First-principles data

formula & space group & system & lab value & functional & remark & calculated minimum direct band gap [eV] \\
\hline
Te3O4 & Pmmm, orthorhombic & - & - & optB88-vdW & doubtful: the gap is so narrow that the bands may be crossed or inverted & 0.345 \\
AlBNAs & R3m, rhombohedral & - & - & PBE & - & 0.660 \\
ordered Sn0.1Si0.9 & I-4m2, tetragonal & - & - & PW91 & - & 0.325 \\
NaNbO3 & R3m, rhombohedral & (0001) plane strained biaxially by +0.8% & unstrained NaNbO3 (Pbcm): smallest direct gap 4.45 eV (295 K, spectroscopic ellipsometry) & GW (G0W0 from PBEsol) & - & 4.982 \\
tetragonal BaTiO3 & P4mm & - & smallest direct gap 3.05 eV (tetragonal, single crystal, 298 K, from k^2 extrapolation, optical absorption edge) & LDA & - & 2.059 \\
InAlZnO4 & R3m, rhombohedral & - & - & PBEsol & - & 1.784 \\
Ru4Ge3C & R3, rhombohedral & uniaxial strain ε = +1.5% along [0001] & - & optB88-vdW & doubtful: the gap is so narrow that the bands may be crossed or inverted & 0.162 \\
InS & - & sheet, +1.6% biaxial strain in its plane & - & PBE & - & 1.824 \\
KSrZrNbO6 & P4/nmm & +1.5% biaxial strain in the (001) plane & - & HSE06@PBE & - & 2.970 \\
Sn2HfTiO6 & I4mm & at 8 GPa & - & RPBE & - & 2.163 \\
Ge2CO6 & C222, orthorhombic & at the lattice parameters of Si2CO6 & - & HSE06@PBE & - & 6.009 \\
4H-SiC & - & initial space group P63mc, form 1 & SiC (cubic, F-43m): smallest direct gap 6.0 eV (300 K) & GW (G0W0 from PBE) & - & 4.343 \\